DFT results

rhombohedral GeSb₂Se₂Te₂ (R3̄m)
functional: LAK
near-Fermi-level density of states (DOS, window half-width ≈ 0.4 eV): 0.289 states/eV per atom

In2GaSe2S, sheet
functional: SevenNet-l3i5 (machine-learned potential)
mixing enthalpy ΔH_mix with respect to In₃Se₂S and Ga₃Se₂S in the same 2D structure: 11.76 meV/atom

beta-quartz GeO2 (P6222)
functional: PBE
remark: doubtful
hole effective mass m_h* harmonically averaged over directions: 3.519 m0

(010)-oriented orthorhombic LiGaO₂ surface (Pna2₁), film thickness 9.6 Å
functional: HSE06@PBE
theoretical minimum vertical band gap: 4.546 eV
measured: bulk LiGaO2 (Pna21): band gap 5.6 eV (powder, optical band gap)

(001)-oriented monoclinic FeTi₂S₄ surface (C2/m), film thickness 5.1 Å
functional: PBE
remark: doubtful
theoretical energy band gap: 0.00 eV

Ni2Si (Pnma), (010) surface, 7.4 Å film
functional: PBE
remark: doubtful: it includes the strain energy of another functional's geometry
γ_surf: 2.05 J/m^2

trigonal Mo₂Co₂NiSi₄ (P3m1)
functional: PBEsol
remark: without LO-TO splitting
ω_max(Γ): 372 cm⁻¹

(010)-oriented monoclinic Mg₂Cd₃SeTe₄ surface (Cm), film thickness 6.9 Å
functional: PBE
γ_surf: 0.28 J/m^2

FeCr2S4 (Fd-3m), neutral S interstitial, 28-atom cell
functional: r2SCAN
near-Fermi-level density of states (DOS, window half-width ≈ 0.4 eV): 0.374 states/eV per atom
spin polarization near the Fermi level: 57.77 %
largest atomic spin magnetic moment: 3.009 μB

(110)-oriented zinc blende ZnTe surface, film thickness 15.0 Å
functional: PBE
CBM depth below vacuum: 3.36 eV
measured: ZnTe (cubic, F-43m): electron affinity 3.5 eV

(112̄0)-oriented rhombohedral ordered Sn₀.₂₅Si₀.₇₅ surface (R3m), H-passivated thin film, t = 10.2 Å
functional: LDA
CBM depth below vacuum: 3.80 eV

fluorite-type CoSi2 (Fm-3m), Bi substituting for Si, 1 in 16
functional: PBE
substitution energy: 3.19 eV